{"formula": "hexagonal InSc3", "sg": "P6_3/mmc", "xc": "LAK", "spin moment of Sc [μB]": 0.45, "expt.": "ordered moment = 0.045 μB (for Sc, zero-field magnetization extrapolated to T = 0)"}
{"formula": "α-Co", "sg": "P6_3/mmc", "xc": "OFR2", "lattice constant a [Å]": 2.458, "lattice constant c [Å]": 3.976, "expt.": "a = 2.507, c = 4.069 Å (hcp, 298 K)"}
{"formula": "YGa", "sg": "Cmcm", "xc": "PBEsol", "volume [Å³ per atom]": 23.2, "expt.": "volume = 23.79 Å³/atom (diffraction)"}
{"formula": "Na2SiO3", "sg": "Cmc2_1", "xc": "HSE06", "formation energy [eV per atom]": -2.43, "expt.": "formation enthalpy = -1518.8 kJ/mol, or -2.6236 eV/atom (298 K)"}
{"formula": "α-CaH2", "xc": "LAK", "lattice constant a [Å]": 5.919, "lattice constant b [Å]": 3.564, "lattice constant c [Å]": 6.801, "expt.": "a = 5.925, b = 3.581, c = 6.776 Å (diffraction, on the paper's own axes)"}
{"formula": "skutterudite Fe4CeP12", "xc": "HSE06+D3", "lattice constant a [Å]": 7.622, "expt.": "a = 7.791 Å (single crystal, 300 K, synchrotron X-ray azimuthal scan)"}
{"formula": "orthorhombic EuF3", "xc": "PET-OMat (a learned potential that was trained on PBE), at its own relaxed structure and not DFT's", "formation energy [eV per atom]": -3.54, "expt.": "formation enthalpy = -1584 kJ/mol"}
{"formula": "sillenite Bi12GeO20", "xc": "LAK", "bulk modulus [GPa]": 58, "expt.": "bulk modulus = 63 GPa (powder, synchrotron X-ray diffraction under pressure)"}
{"formula": "CoSb2O6", "sg": "P4_2/mnm", "xc": "r2SCAN", "formation energy [eV per atom]": -1.52}
{"formula": "gray As", "xc": "optB86b-vdW", "isotropic shear modulus [GPa]": 33.3, "isotropic Young's modulus [GPa]": 81.5, "isotropic Poisson's ratio": 0.222, "elastic constant C11 [GPa]": 135, "elastic constant C12 [GPa]": 42.7, "elastic constant C13 [GPa]": 29.5, "expt.": "Young's modulus = 75.8 GPa, C11 = 123.6 GPa (295 K, quoted from Pace et al.), C12 = 19.7 GPa (α-As), C13 = 62.3 GPa (295 K, quoted from Pace et al.)"}
{"formula": "AlTa2C MAX phase", "sg": "P6_3/mmc", "xc": "HSEsol", "elastic constant C33 [GPa]": 364, "elastic constant C44 [GPa]": 172, "elastic constant C66 [GPa]": 112}
{"formula": "NdB6", "sg": "Pm-3m", "xc": "HSE06", "volume [Å³ per atom]": 10.0, "expt.": "volume = 10.05 Å³/atom (diffraction)"}
{"formula": "chalcopyrite CdSiAs2", "sg": "I-42d", "case": "on the r2SCAN structure", "xc": "PBEsol", "remark": "on the structure from r²SCAN, of the electrons alone, at long wavelengths", "refractive index": 3.74, "birefringence": 0.0173}
{"formula": "tetragonal TlSe", "xc": "r2SCAN", "volume [Å³ per atom]": 29.4, "expt.": "volume = 28.02 Å³/atom (diffraction)"}
{"formula": "ZnTe", "sg": "F-43m", "case": "on the r2SCAN+rVV10 structure", "xc": "mBJ", "calculated least direct gap [eV]": 2.48, "expt.": "band gap = 2.25 eV (zinc blende)"}
{"formula": "Ti4AlN3", "sg": "P6_3/mmc", "xc": "vdW-DF2", "bulk modulus [GPa]": 177, "expt.": "bulk modulus = 216 GPa (powder, synchrotron X-ray diffraction in a diamond anvil cell to 55 GPa)"}